Calculated properties

Within HSE, BaSrPdAg [Amm2] (+1% biaxial strain in the (001) plane) (remark: without LO-TO splitting) is found to have a top optical phonon of 120 cm⁻¹. VS [Pnma] (+1% biaxial strain in the (001) plane) was studied in GGA-PBEsol (remark: without LO-TO splitting), where its top optical phonon equals 407 cm⁻¹. AlP [P42/mnm] was studied in r²SCAN (remark: without LO-TO splitting), where its top optical phonon equals 467 cm⁻¹. Within r²SCAN, vacancy-ordered double perovskite Cs2HfBr6 [Fm-3m] (remark: without LO-TO splitting) is found to have a top optical phonon of 200 cm⁻¹. HfSnS4 [P-3m1] was studied in r²SCAN+D3(BJ) (remark: without LO-TO splitting), where its top optical phonon equals 361 cm⁻¹. B2 HfRh was studied in r²SCAN (remark: without LO-TO splitting), where its top optical phonon equals 143 cm⁻¹. Within SevenNet-l3i5 (machine-learned potential), AlAg<sub>8</sub> [I4/mmm] (biaxially strained by +3% in the (110) plane) (remark: without LO-TO splitting) is found to have a top optical phonon of 176 cm⁻¹. Within GGA-PBEsol, NiTiLaAs<sub>2</sub> [I-4m2] (remark: without LO-TO splitting) is found to have a top optical phonon of 319 cm⁻¹. V5Mo [Cmmm] was studied in PET-OMat-S (machine-learned potential) (remark: without LO-TO splitting), where its top optical phonon equals 279 cm⁻¹. Within GGA-PBEsol, InScY<sub>2</sub>N<sub>4</sub> [R3m] (remark: without LO-TO splitting) is found to have a top optical phonon of 586 cm⁻¹. Within r²SCAN, Zn<sub>3</sub>HgBeS<sub>5</sub> [R3m] (remark: without LO-TO splitting) is found to have a top optical phonon of 597 cm⁻¹. Cd<sub>2</sub>CuTi<sub>2</sub>Zr [I4/mmm] (in the unit cell of ZrTi<sub>2</sub>CuIn<sub>2</sub>) was studied in r²SCAN (remark: without LO-TO splitting), where its top optical phonon equals 212 cm⁻¹. Pd2Ag2Al [I4/mmm] (+1.5% shear strain between [100] and [001]) was studied in r²SCAN (remark: without LO-TO splitting), where its top optical phonon equals 333 cm⁻¹. NaYIn2Cl6 [R3] was studied in SevenNet-0 (machine-learned potential) (remark: without LO-TO splitting), where its top optical phonon equals 258 cm⁻¹. Within HSE, NiSn [P63/mmc] (on the lattice of PtSn) (remark: without LO-TO splitting) is found to have a top optical phonon of 157 cm⁻¹. NaICl<sub>2</sub> [R-3m] was studied in PET-OMat-S (machine-learned potential) (remark: without LO-TO splitting), where its top optical phonon equals 242 cm⁻¹. Within GGA-PBEsol, PbAuCl<sub>3</sub> [Pm] (in the unit cell of AgPbCl<sub>3</sub>) (remark: without LO-TO splitting) is found to have a top optical phonon of 340 cm⁻¹. Experiment gives unstrained BiSBr (Pnma) a highest zone-centre phonon of 286.7 cm⁻¹ (Raman spectroscopy). BiSBr [P2<sub>1</sub>/m] (biaxially strained by -0.8% in the (100) plane) was studied in rVV10 (remark: without LO-TO splitting), where its top optical phonon equals 249 cm⁻¹. Al<sub>2</sub>Ga<sub>2</sub>ScN<sub>5</sub> [R3m] (biaxially strained by -0.5% in the (0001) plane) was studied in HSE12 (remark: without LO-TO splitting), where its top optical phonon equals 832 cm⁻¹. Within LDA, BiCoSe [Pmn2<sub>1</sub>] (remark: without LO-TO splitting) is found to have a top optical phonon of 264 cm⁻¹. HgAl4As4Se [R3m] (on the lattice of HgGa4As4Se) was studied in PET-OMAD-S+D3(BJ) (machine-learned potential) (remark: without LO-TO splitting), where its top optical phonon equals 395 cm⁻¹. Ag<sub>4</sub>NaCl<sub>5</sub> [I4/mmm] (+1.5% uniaxial strain parallel to [001]) was studied in GFN1-xTB (tight binding) (remark: without LO-TO splitting), where its top optical phonon equals 221 cm⁻¹. Within GGA-PBEsol, KO<sub>2</sub>Cl [C2/c] (remark: without LO-TO splitting) is found to have a top optical phonon of 850 cm⁻¹. Co<sub>3</sub>ZrSi<sub>2</sub> [P6/mmm] was studied in HSE (remark: without LO-TO splitting), where its top optical phonon equals 493 cm⁻¹. ZnPd<sub>3</sub> [I4/mmm] was studied in HSE (remark: without LO-TO splitting), where its top optical phonon equals 213 cm⁻¹. Sr4CdHgAs4 [Cm] (-1% biaxial strain in the (001) plane) was studied in HSE (remark: without LO-TO splitting), where its top optical phonon equals 186 cm⁻¹. Experiment gives HfO2 (P21/c) a highest zone-centre phonon of 773 cm⁻¹ (Raman scattering). HfO2 [Pnma] was studied in GGA-PBEsol (remark: without LO-TO splitting), where its top optical phonon equals 673 cm⁻¹. gamma AlTi (-3% uniaxial strain parallel to [001]) was studied in EAM (force field) (remark: without LO-TO splitting), where its top optical phonon equals 432 cm⁻¹. CoMo [Pmma] was studied in GGA-PBEsol (remark: without LO-TO splitting), where its top optical phonon equals 264 cm⁻¹. Within r²SCAN, Heusler AlCo<sub>2</sub>Nb [Fm-3m] (remark: without LO-TO splitting) is found to have a top optical phonon of 324 cm⁻¹. Within GGA-PBEsol, Ti2Rh4SiGe [Cmmm] (remark: without LO-TO splitting) is found to have a top optical phonon of 359 cm⁻¹. CuIrHf [Cmcm] (biaxially strained by -2.25% in the (010) plane) was studied in rev-vdW-DF2 (remark: without LO-TO splitting), where its top optical phonon equals 256 cm⁻¹.